First-principles data

Ti7VSi8O28 [C2] | r²SCAN+U (remark: the magnetic order is undecided) | largest site-resolved magnetic moment: 1.57 μ_B | magnetization: 0.00 T | energy by which FM order is favored over the best competing order: -8 meV per magnetic atom
Ba2YCoO5 [P21/c, no. 14] | r²SCAN+U | largest site-resolved magnetic moment: 2.78 μ_B | magnetization: 0.00 T | energy by which FM order is favored over the best competing order: -4 meV per magnetic atom
Mn2FeSn [Imm2, no. 44] | r2SCAN | largest site-resolved magnetic moment: 3.73 μ_B | magnetization: 0.00 T | absolute DOS spin polarization at E_F: 0.00 % | energy by which FM order is favored over the best competing order: -22 meV per magnetic atom; vs measured: Mn2FeSn (alloy, P63/mmc): saturation moment per atom = 1.045 μB (5 K, neutron powder diffraction)
Co2ZnB [C2/m, no. 12] | PBEsol | largest site-resolved magnetic moment: 0.54 μ_B | magnetization: 0.00 T | absolute DOS spin polarization at E_F: 0.00 % | energy by which FM order is favored over the best competing order: -5 meV per magnetic atom
MnTi2O4 [Pnnm, no. 58] | r2SCAN | largest site-resolved magnetic moment: 3.90 μ_B | magnetization: 0.45 T | energy by which FM order is favored over the best competing order: 5 meV per magnetic atom
Fe5Co [P-3m1, no. 164] | r2SCAN | largest site-resolved magnetic moment: 2.86 μ_B | magnetization: 2.53 T | absolute DOS spin polarization at E_F: 61 % | energy by which FM order is favored over the best competing order: 237 meV per magnetic atom
PrFe2Ge2 [I4/mmm, no. 139] | r2SCAN (remark: 4f moments left out) | largest site-resolved magnetic moment: 2.84 μ_B | magnetization: 0.71 T | absolute DOS spin polarization at E_F: 36 % | energy by which FM order is favored over the best competing order: 20 meV per magnetic atom; vs measured: saturation moment per atom = 0.6 μB (in a saturating field, along c, 2 K, SQUID magnetisation at 55 kOe)
Ba24GaV7O40 [I-4m2, no. 119] | r²SCAN+U (remark: the magnetic order is undecided) | largest site-resolved magnetic moment: 0.72 μ_B | magnetization: 0.00 T | energy by which FM order is favored over the best competing order: 0.0 meV per magnetic atom